When PbCNi3 (space group Pm-3m, No. 221) (at the lattice parameters of MgCNi3) is calculated with MACE-MPA-0 (machine-learned potential), the bulk modulus is 272 GPa.
When bixbyite Mn2O3 (space group Ia-3, No. 206) (uniaxial [001] strain of -0.75%) is calculated with MACE-MPA-0 (machine-learned potential), the strain energy is 0.185 meV/atom and the longitudinal stress in uniaxial tension (+) or compression (−) is -0.844 GPa.
We ran GGA-PBEsol on HfNb2CN2 (space group P-3m1, No. 164) (remark: doubtful: it includes the strain energy of another functional's geometry) and found that its formation enthalpy is -1.4 eV atom⁻¹.
When ScGe2TaO6 (space group P4/mmm, No. 123) is calculated with SevenNet-l3i5 (machine-learned potential), the V/N is 13 Å³ per atom.
When indium gallium nitride (In3GaN4) (space group P3m1, No. 156) (uniaxial [0001] strain of -0.8%) is calculated with GFN1-xTB (tight binding), the strain energy is 0.378 meV/atom and the longitudinal stress in uniaxial tension (+) or compression (−) is -0.941 GPa.
When CsRbGe2Br6 (space group Pm, No. 6) is calculated with GGA-PBEsol, the formation enthalpy is -1.2 eV atom⁻¹.
We ran SevenNet-0 (machine-learned potential) on chalcopyrite CuInSe2 and found that its V/N is 25 Å³ per atom. Measurements on CuInSe2 (I-42d) find a volume of 24.26 Å³/atom (diffraction).
We ran rSCAN on TlGaSeTe (space group C2, No. 5) and found that its hole effective mass (harmonic mean over directions) is 0.627 m0.
We ran PET-OMAD-S (machine-learned potential) on InGa3B2P6 (space group P-4m2, No. 115) and found that its modulus of rigidity (Hill average) is 54.28 GPa, its VRH Young's modulus is 137.4 GPa, its stiffness matrix element C11 is 177.3 GPa, its stiffness matrix element C12 is 41.78 GPa, its stiffness matrix element C13 is 67.46 GPa and its stiffness matrix element C33 is 174.0 GPa.
We ran GGA-PBEsol on TiGe (space group F-43m) (on the lattice of PbGe) and found that its Poisson's ratio ν_H in the Hill approximation is 0.291, its polycrystalline longitudinal sound velocity is 2.816 km s⁻¹, its polycrystalline transverse sound velocity is 1.529 km s⁻¹ and its elastic Debye temperature θ_D is 159.9 K.
When Ca2Cu6P5 (space group I4/mmm) (+2% biaxial strain in the (001) plane, other dimensions held) is calculated with AM05, the electronic density of states near the Fermi level (within about 0.4 eV) is 0.212 states/eV per atom.
We ran PBE+D3(BJ) on magnesium tin zinc oxide (MgSn2ZnO4) (space group P4/nmm, No. 129) (at p = 4 GPa) and found that its lattice constant a is 3.830 Å, its cell length c is 14.76 Å, its theoretical density is 6.001 g/cc, its avg. NN distance r_NN is 2.055 Å, its minimum first-shell coordination distance d_min of O is 1.985 Å and its longest O–X distance (X = first-shell neighbor) is 2.236 Å.
We ran PW91 on titanium oxide (TiO2) (space group P3_221, No. 154) (biaxially strained by +0.8% in the (0001) plane) and found that its frequency of the lowest Γ-point optical mode (negative values denote imaginary frequencies) is 11.90 cm-1.
When nickel selenide (NiSe) (space group R3m, No. 160) is calculated with r²SCAN, the electronic density of states near the Fermi level (within about 0.2 eV) is 0.506 states/eV per atom.
We ran MACE-MPA-0+D3(BJ) (machine-learned potential) on hafnium tin sulfide (HfSn3S8) (space group C2/m, No. 12) ((100) biaxial strain, ε_∥ = +1.5%, ε_⊥ = 0) and found that its strain energy is 5.537 meV/atom and its half-trace of the in-plane stress tensor (compression negative) is 2.566 GPa.
We ran GGA-PBE on molybdenum nitride (Mo2N) (space group R-3m, No. 166) (biaxially strained by -1.5% in the (0001) plane) and found that its ε_zz (z normal to the (0001) plane) is 1.280 %.
When ABW-type CsAlSiO4 is calculated with HSE06, the computed band-gap energy is 6.5 eV.
We ran vdW-DF-cx on CdCl2-type CoCl2 (space group R-3m) (+1.6% uniaxial strain along [11-20], other dimensions held) and found that its maximum local spin moment is 2.457 μB, its strain energy is 0.668 meV/atom and its longitudinal stress in uniaxial tension (+) or compression (−) is 0.743 GPa. In experiments on unstrained CoCl2 (rhombohedral, R-3m), the ordered moment is 3.1 μB (for Co, neutron diffraction).
We ran HSE06@PBE on tungsten molybdenum sulfide (WMoS4) (space group P-6m2, No. 187) and found that its computed band-gap energy is 1.3 eV. Experimentally, WMoS4 (alloy, P63/mmc) has a band gap of 1.4 eV (photoluminescence at ambient conditions).
We ran LDA on hexagonal Nd2O3 and found that its net magnetic moment μ is 1.2 μB/atom.
When HfTiSi2 (space group Amm2) (on the lattice of HfTiGe2) is calculated with GGA-PBE, the computed band-gap energy is 0.0 eV.
When lanthanum mercury tin oxide (La2HgSnO6) (space group R-3, No. 148) is calculated with GGA-PBE, the conduction-band effective mass is 0.49 m0.
We ran LDA on intermetallic NbMo (space group Cmmm, No. 65) ((100) biaxial strain, ε_∥ = +3%, ε_⊥ = 0) and found that its electronic density of states near the Fermi level (within about 0.2 eV) is 0.675 states/eV per atom, its mean Fermi speed is 7.194 10⁵ m/s, its strain energy is 46.51 meV/atom and its half-trace of the in-plane stress tensor (compression negative) is 14.73 GPa.
We ran GGA-PBE on HfTiGe2Si2 (space group F222, No. 22) and found that its electronic density of states near the Fermi level (within about 0.2 eV) is 0.351 states/eV per atom.